DFT results

crystal & space group & method & result & measured \\
\hline
Ba₃P & No. 166 & r2SCAN+rVV10 & electrons per atom (filled shells, Ba 5p) 6.0; band centre from the Fermi level (filled shells, Ba 5p) -14.42 eV; electrons per atom (filled shells, P 3p) 5.0; band centre from the Fermi level (filled shells, P 3p) -1.82 eV & - \\
hexagonal disodium carbonate & - & r2SCAN meta-GGA & volume 12.0 Å³/atom & Na2CO3 (C2/m): volume 11.39 Å³/atom (110 K, diffraction) \\
Mg₄BaGe₂ & No. 136 & r2SCAN meta-GGA & states at the Fermi level 0.36 per eV per atom & - \\
Ca2Sb3 & Pnna & r2SCAN+rVV10 & states at the Fermi level 0.20 per eV per atom & - \\
Ba2Sr5 & C2/c & r2SCAN meta-GGA & formation energy -0.05 eV/atom & - \\
In₄AgZr₅ & No. 123 & r2SCAN meta-GGA & nearest neighbours (Zr–Ag) 3.01 Å; nearest neighbours (Zr–In) 3.12 Å; nearest neighbours (In–In) 3.14 Å; nearest neighbours (Zr–Zr) 3.14 Å & - \\
PtS2O6F2 & P-3 & r2SCAN+rVV10 & effective density of valence states at 300 K 4.5e+20 per cm³; distance to the next valence band of its spin 0.14 eV; distance to the valence top of the other spin 0.82 eV & - \\
CaCo3Si2 & P6/mmm & r2SCAN meta-GGA & states at the Fermi level per eV per atom of its element (Ca 3d) 0.15; states at the Fermi level per eV per atom of its element (Co 3d) 0.66; states at the Fermi level per eV per atom of its element (Si 3p) 0.18 & - \\
NiPd4Cu3 & P4/mmm & r2SCAN meta-GGA & formation energy -0.08 eV/atom & - \\
ZnGeO3 & Amm2 & r2SCAN+SOC & r2SCAN gap with the coupling 2.03 eV & - \\
Sn₂CdMgRb₄ & No. 12 & r2SCAN shifted to the HSE06 gap & refractive index at long wavelengths 3.19; electronic permittivity 10.2; refractive index at 589 nm 3.41; birefringence at long wavelengths 0.750; birefringence at 589 nm 1.520; onset of direct absorption at 1 per μm 0.92 eV & - \\
Al₂AuTi₃ & No. 65 & r2SCAN meta-GGA & resistivity times mean free path along worst axis 46.5 ×10⁻¹⁶ Ω m² & - \\
AlMn₄Hf & No. 216 & r2SCAN meta-GGA & mean spins with what they induce (Mn) 2.45 μB & - \\
indium sesquitelluride & No. 9 & r2SCAN+rVV10 & distance to the next valence band 0.25 eV & - \\
Bi₃SnPt₄Sr₂ & No. 115 & r2SCAN+rVV10 & states at the Fermi level 0.55 per eV per atom & - \\
Ag5SnSe6 & C2/m & r2SCAN meta-GGA & band centre from the Fermi level (filled shells, Se 4p) -3.01 eV & - \\